tetragonal titanium dioxide (P4_2/nmc) by LDA → theoretical Eg^dir 2.375 eV; vs experiment: TiO2 (anatase, I41/amd): smallest direct gap 3.5 eV
triclinic AlGa4In2O12Sc (P1) by HSEsol → theoretical Eg^dir 3.800 eV
2H-tungsten diselenide (P6_3/mmc), (0001) in-plane biaxial strain of -2% by HSE06 (remark: doubtful: the step to a band edge, which was taken from another method's bands, may not hold here) → theoretical Eg^dir 2.347 eV; vs experiment: unstrained WSe2 (P63/mmc): smallest direct gap 1.69 eV (0 K, reflectance of the A exciton)
monoclinic GeSi (Pm), -3% uniaxial deformation along [001], cell otherwise fixed by HSEsol → theoretical Eg^dir 0.813 eV